## cubic zinc(II) selenide
r²SCAN results
cell volume per atom: 22.7 Å³ per atom
experimental value: volume 22.76 Å³/atom (diffraction)

## Ag1 Au1 Sb1 (#129)
r²SCAN results
cell volume per atom: 21.4 Å³ per atom

## PbHgS2 (P3m1)
vdW-DF2 results
cell volume per atom: 33.8 Å³ per atom

## Cl8 Ge1 Si3 (#6)
HSE06+D3 results
cell volume per atom: 29.8 Å³ per atom

## Al1 Ti1 Zr2 (#123)
PBEsol results
cell volume per atom: 19.3 Å³ per atom

## dipotassium peroxide (KO) (#136)
PBEsol results
remark: doubtful: two programs disagree under PBEsol
cell volume per atom: 21.0 Å³ per atom
experimental value: KO (Cmce): volume 19.10 Å³/atom (diffraction)

## NaLiIn2Te4 (I-4)
PBEsol+D3(BJ) results
cell volume per atom: 34.1 Å³ per atom

## beta-wolfram, biaxially strained by -1.5% in the (001) plane
spline MEAM (force field) results
cell volume per atom: 15.6 Å³ per atom
experimental value: unstrained W (Pm-3n): volume 16.42 Å³/atom (diffraction)

## GaSbO4 (P2/c)
PBEsol results
cell volume per atom: 10.6 Å³ per atom

## Cu2 Hf1 P2 (#164)
PET-MAD-S 1.6 (machine-learned potential) results
cell volume per atom: 15.2 Å³ per atom

## Ag2 Te4 Zn1 Zr1 (#82)
PBEsol results
cell volume per atom: 31.0 Å³ per atom

## Cl3 Cs2 I1 Sn1 (#107)
LDA results
cell volume per atom: 37.2 Å³ per atom